First-principles data

B3GaP4 (P3m1) / DFT-LDA / density of states within about 0.2 eV of the Fermi energy 0.109 states/eV per atom
orthorhombic CaIr2C2 (Fddd, orthorhombic) / OFR2 / density of states within about 0.2 eV of the Fermi energy 0.413 states/eV per atom
rhombohedral SiAs (R-3m, rhombohedral) / HSEsol / computed band gap 0.98 eV; vs expt.: SiAs (C2/m): band gap = 1.45 eV (powder, diffuse reflectance)
KZrTe2 (R3m) / MACE-MPA-0 (machine-learned potential) / cell volume per atom 32.2 Å^3/atom
CdHg2In3Sb3Se3 (Cm) / r²SCAN / formation energy from the elements -0.34 eV/atom
trigonal InAuNiSn (P3m1, trigonal), +1.5% biaxial strain in the (11-20) plane / r²SCAN+rVV10 / computed band gap 0.00 eV
cubic ScRhS (F-43m, cubic) / MACE-MPA-0 (machine-learned potential) / formation energy from the elements -0.90 eV/atom
L21 VMn2Si, at 7.5 GPa / OFR2 / cell volume per atom 10.7 Å^3/atom
cubic BaSrMnTeO6 (F-43m, cubic) / r²SCAN (remark: not the ground state; doubtful) / hole effective mass (harmonic mean over directions) 0.798 m_0
TaMoVCrC2 (P4mm), -2% uniaxial strain along [110] / GGA-PBEsol / density of states within about 0.2 eV of the Fermi energy 0.540 states/eV per atom / strain energy 9.060 meV per atom / uniaxial stress (+ tensile, − compressive) -12.92 GPa
cubic Ca6ZrS8 (Fm-3m, cubic) / GGA-PBEsol / wavenumber of the lowest-lying optical phonon at the Brillouin zone centre (negative if imaginary) 103.7 cm^-1 / average high-frequency dielectric constant 5.413 / average κ_L at 300 K 6.180 W/(m·K) / κ_l,avg (300 K, no isotope scattering) 6.297 W/(m·K) / mean long-wavelength refractive index 2.327 / Δn (n_e − n_o) 0.000
Er2BiTe (R-3m), at 1.5 GPa / MS-PBEl / computed band gap 0.00 eV
NiSe2 (P-3m1), +2.4% biaxial strain in the (0001) plane / HSE06+D3(BJ) (remark: without LO-TO splitting) / top zone-centre optical mode 287 cm^-1
hexagonal InGaS3 (P63/mmc, hexagonal) / GGA-PBEsol / bulk modulus B 80 GPa
RbCdIrBr6 (P312) / GGA-PBEsol / average high-frequency dielectric constant 3.724 / mean long-wavelength refractive index 1.930
Y4Zr3TaAs4 (C2/m) / PET-OMat-S (machine-learned potential) / formation energy from the elements -0.96 eV/atom
cubic BaZrO3, +4.5% shear strain between [110] and [001] / r²SCAN+D3(BJ)-ATM / wavenumber of the lowest-lying optical phonon at the Brillouin zone centre (negative if imaginary) 88.35 cm^-1 / average high-frequency dielectric constant 4.492 / mean long-wavelength refractive index 2.119; vs expt.: unstrained BaZrO3 (Pm-3m): electronic permittivity = 4
rhombohedral Au2Ga2S3Se (R3m, rhombohedral) / r²SCAN+D3(BJ) / cell volume per atom 23.7 Å^3/atom
trigonal Al2BP3 (P3m1, trigonal), +1% uniaxial strain along [0001] / evGW0@r²SCAN / computed minimum direct energy gap 2.389 eV
Rb3TaTeSePo2 (Cm) / r²SCAN+D3(BJ)-ATM / low-frequency dielectric constant 7.7
CdSiP2 chalcopyrite, +3.6% uniaxial strain along [110], other dimensions held / r²SCAN / mean nearest-neighbour distance 2.350 Å / minimum first-shell coordination distance d_min of P 2.271 Å / longest P bond length in the first coordination shell 2.628 Å
1T-SnS2, -1.5% biaxial strain in the (0001) plane / rev-vdW-DF2 / cell volume per atom 22.6 Å^3/atom
CaPN (P21/m) / HSE / computed band gap 0.00 eV
hexagonal YLaNi4Ga2 (P-6m2, hexagonal) / HISS+SOC / density of states within about 0.2 eV of the Fermi energy 0.441 states/eV per atom
CaMgBiI (R-3m) / DD-RSH-CAM / computed band gap 2.43 eV
monoclinic CdSnGeZnO4 (Pm, monoclinic), +4.5% shear strain between [010] and [001] / r²SCAN+D3(BJ) (remark: without LO-TO splitting) / top zone-centre optical mode 620 cm^-1
AlNi2 (I4/mmm) / HISS / wavenumber of the lowest-lying optical phonon at the Brillouin zone centre (negative if imaginary) 202.8 cm^-1
monoclinic GeTiO4 (Cc, monoclinic), -1% biaxial strain in the (100) plane / HSE / computed band gap 6.22 eV
rhombohedral Li4NCl (R-3m, rhombohedral), +0.5% biaxial strain in the (0001) plane / GGA-PBEsol / (0001) out-of-plane strain -0.209 %
rhombohedral Sc4S (R-3m, rhombohedral), at 0.5 GPa / MACE-MPA-0 (machine-learned potential) / wavenumber of the lowest-lying optical phonon at the Brillouin zone centre (negative if imaginary) 73.92 cm^-1
orthorhombic CSi4 (Imm2, orthorhombic) / DFT-LDA / computed band gap 0.00 eV; vs expt.: Si0.8C0.2 (alloy, amorphous): band gap = 2.0 eV (film, plasma-deposited from SiH4 and C2H4)
tetragonal Ac2SeSCl2 (P-4m2, tetragonal) / SevenNet-l3i5 (machine-learned potential) / cell volume per atom 31.4 Å^3/atom